First-principles data

[r2SCAN] cubic NdB₆ (Pm3̄m): mean atomic volume = 10.1 A^3/atom; vs expt.: volume 10.05 Å³/atom (diffraction)
[LAK] hexagonal GdRu₂ (P6₃/mmc): mean atomic volume = 19.2 A^3/atom